DFT results

formula & symmetry & case & observed & functional & remark & result \\
\hline
ordered Sb2Se1.5Te1.25S0.25 & - & sheet & - & GLLB-SC & doubtful & mean electron mass 0.31 m_e \\
Li1 O6 Sb1 Zr2 & P4/mmm, No. 123 & - & - & GGA-PBE & - & volume 14.0 Å³/atom \\
Sn4S2SeTe & C2/m & on the lattice of Pb4S2SeTe & - & GGA-PBE & - & calculated band gap 0.00 eV \\
ordered GeS0.25Se0.75 & Pm, No. 6 & - & - & rev-vdW-DF2 & - & hole mass (harmonic mean over directions) 0.486 m_e \\
AlB2-type MgB2 & P6/mmm, No. 191 & +4.5% uniaxial strain along [1-100], other dimensions held & - & PET-OMAD-S (machine-learned potential) & - & energy relative to the unstrained cell 25.07 meV/atom; uniaxial stress, positive in tension 17.33 GPa \\
Ag1 F12 Li1 Sb2 & R-3m, No. 166 & at 5 GPa & - & GGA-PBEsol & - & volume 15.5 Å³/atom \\
Gd4IrNi6Si6 & Im-3m & - & - & PBE+U & - & largest spin moment on one atom 6.910 μB \\
barium mercury oxide (BaHgO2) & R-3m, No. 166 & +0.8% uniaxial strain along [1-100] & unstrained BaHgO2 (P6322): volume 20.59 Å³/atom (diffraction) & GGA-PBE & - & volume 25.1 Å³/atom \\
GaP & P-6m2 & - & GaP (F-43m): formation enthalpy -24 kcal/mol (298 K) & PET-OMAD-S (machine-learned potential) & - & energy of formation 0.07 eV/atom \\
Al1 B3 P4 & Cm, No. 8 & - & - & GGA-PBEsol & - & mean electron mass 0.37 m_e \\
Al4NP2As & Amm2 & at 8 GPa & - & GGA-PBEsol & doubtful: the result may have an error that comes from the set-up or the analysis & mean distance from the Al site to its first shell of neighbours 2.179 Å \\
tantalum niobium oxide (TaNbO5) & P2/m, No. 10 & +2.25% biaxial strain in the (001) plane, other dimensions held & - & GGA-PBEsol & doubtful & hole mass (harmonic mean over directions) 5.334 m_e \\
cubic PbTiO3 & Pm-3m & - & - & GW (G0W0 from LDA) & - & calculated band gap 2.81 eV \\
ordered NiGe0.5Si0.5 & Pmc2_1, No. 26 & +2.25% shear strain between [010] and [001] & - & RPBE & - & density of states within about 0.2 eV of the Fermi level 0.318 states/eV per atom; energy relative to the unstrained cell 2.164 meV/atom; shear stress 2.356 GPa \\
ordered Mg0.25Cd0.25Zn0.5Te & Pm, No. 6 & -2.25% biaxial strain in the (001) plane & - & PET-OMAD-S+D3(BJ) (machine-learned potential) & - & energy relative to the unstrained cell 6.945 meV/atom; mean in-plane stress, positive in tension -1.635 GPa \\
Mg2Zn3O5 & Imm2 & -0.5% biaxial strain in the (010) plane & - & rigid-ion Morse (force field) & - & energy relative to the unstrained cell 0.377 meV/atom; mean in-plane stress, positive in tension -1.016 GPa \\